Simulation summary

BiSF [Pnma], neutral F interstitial, 24-atom cell, from the pure elements by r2SCAN+D3(BJ)-ATM => defect formation enthalpy ΔH_f -0.52 eV
FeSi-type RuSi, Br_Si defect, 1-in-16 replacement by hybrid DFT (HSE06) => calculated largest energy gap near the Fermi level 0.355 eV, calculated energy of the lowest unoccupied state relative to the highest occupied state 0.000 eV [lab value: undoped RuSi (P213): band gap 0.31 eV (activated resistivity)]
DyNi2Si2 [I4/mmm] by HISS => mean density of states in a window of roughly ±0.2 eV centred on E_F 0.397 states/eV per atom, spin polarization near E_F -7.84 %, largest atomic spin magnetic moment 5.057 μB
monoclinic In2PdLa2 [C2/m], (001)-oriented surface, 11.3 Å thin film by r2SCAN+SOC => mean density of states in a window of roughly ±0.2 eV centred on E_F 0.899 states/eV per atom